[PBEsol] Zn6S5Se in C2/m: mean atomic volume = 16 Å³ per atom
[r²SCAN] SrLaAg2Sb2 in P-3m1: mean atomic volume = 28 Å³ per atom
[SevenNet-l3i5+D3(BJ) (machine-learned potential)] K4InI3Br2 in C2/m, +2% [010] uniaxial strain: mean atomic volume = 40 Å³ per atom
[LDA] Ta2GeC in R3m: mean atomic volume = 14 Å³ per atom
[r2SCAN+D4] CuHgInS3 in P1: mean atomic volume = 22 Å³ per atom
[LDA] CaZn2N2 in P-3m1: mean atomic volume = 12 Å³ per atom
[LDA] TiGe2O6 in P-31m: mean atomic volume = 10 Å³ per atom
[PBEsol] NbZrTa2Ge2 in I4mm: mean atomic volume = 18 Å³ per atom
[GFN1-xTB (tight binding)] Al6P3SbAs2 in Cm: mean atomic volume = 22 Å³ per atom
[PBEsol] C2GeSi5 in P3m1: mean atomic volume = 14 Å³ per atom
[r²SCAN] alpha-boron in R-3m, +0.75% [11-20] uniaxial strain: mean atomic volume = 7 Å³ per atom [measured: unstrained B (R-3m): volume = 7.32 Å³/atom (diffraction)]
[SevenNet-l3i5 (machine-learned potential)] HgHfPd in P4/nmm: mean atomic volume = 20 Å³ per atom
[HSE03] Cd2SnSSe2 in P3m1: mean atomic volume = 30 Å³ per atom
[HSE06] YZrBi in P4/nmm: mean atomic volume = 26 Å³ per atom
[OFR2] SrRhGa in P4/nmm, biaxially strained by +0.75% in the (001) plane: mean atomic volume = 23 Å³ per atom
[r²SCAN] Be5Ti in P6/mmm: mean atomic volume = 9 Å³ per atom
[r²SCAN] Cu5InAl4 in P4/mmm: mean atomic volume = 14 Å³ per atom
[HSE06] Sr2MnZnO2Te2 in Cm: mean atomic volume = 24 Å³ per atom
[Stillinger-Weber (force field)] zinc sulfide in P3m1, biaxially strained by +1.6% in the (0001) plane: mean atomic volume = 20 Å³ per atom [measured: unstrained ZnS (P63mc): volume = 19.81 Å³/atom (diffraction)]
[PBEsol] LaYAgMg in P4mm: mean atomic volume = 26 Å³ per atom
[r²SCAN] SiGe4C in P3m1, +0.75% [1-100] uniaxial strain: mean atomic volume = 19 Å³ per atom
[HSE06] Ti2Co3NiAl6 in I4mm: mean atomic volume = 13 Å³ per atom
[LDA] HfV2S4Se2 in P-3m1 (remark: doubtful): mean atomic volume = 18 Å³ per atom
[r²SCAN] CaCd2La in Fm-3m: mean atomic volume = 29 Å³ per atom